Calculations on Zr4ZnCdS (P-1) with PBEsol yield a volume of 19.9 Å³ per atom.
Calculations on Fe4Se5 (iron selenide) (#63) with PBEsol (remark: not the ground state) yield a volume of 15.5 Å³ per atom.
Calculations on YFeB (yttrium iron boride) (#129) ((001) plane strained biaxially by +1%) with r2SCAN+rVV10 (remark: doubtful: it relaxed to a cell whose proportions differ from the given one's by over 8%) yield a volume of 15.9 Å³ per atom.
With LDA, we obtain for SnSi8C (R3m) (at 6 GPa) a volume of 17.6 Å³ per atom.
Calculations on Mg4RuZn3 intermetallic (#123) with PBEsol yield a volume of 16.6 Å³ per atom.
With PBEsol, we obtain for HfTiAg3 intermetallic (#99) a volume of 17.3 Å³ per atom.
Calculations on AgAlSe2 (silver aluminum selenide) (#115) ((001) plane strained biaxially by -3%) with r2SCAN+D3(BJ) yield a volume of 23.6 Å³ per atom. When unstrained AgAlSe2 (I-42d) is measured, the volume is 23.83 Å³/atom (diffraction).
Calculations on Hf6GeAs2 (#189) (42% unlike-species pairs, P-62m ordering) with r2SCAN yield a volume of 19.1 Å³ per atom.
Calculations on 4H-Ag (P63/mmc) (-1% uniaxial strain along [11-20]) with PBEsol yield a volume of 16.6 Å³ per atom. In experiments on unstrained Ag (P63/mmc), the volume is 18.04 Å³/atom (diffraction).
Calculations on CsNa2NbSe4 (cesium sodium niobium selenide) (#121) with LDA yield a volume of 30.4 Å³ per atom.
Calculations on C12H12N2Te2 (P-1) (+1.5% uniaxial strain along [001]) with PET-OMAD-S+D3(BJ) (machine-learned potential) yield a volume of 10.6 Å³ per atom. Experiment gives unstrained C12H12N2Te2 (P-1) a volume of 11.63 Å³/atom (93 K, diffraction).
With PBEsol, we obtain for Ag2Cr2SnS6 (silver chromium tin sulfide) (#5) a volume of 21.5 Å³ per atom.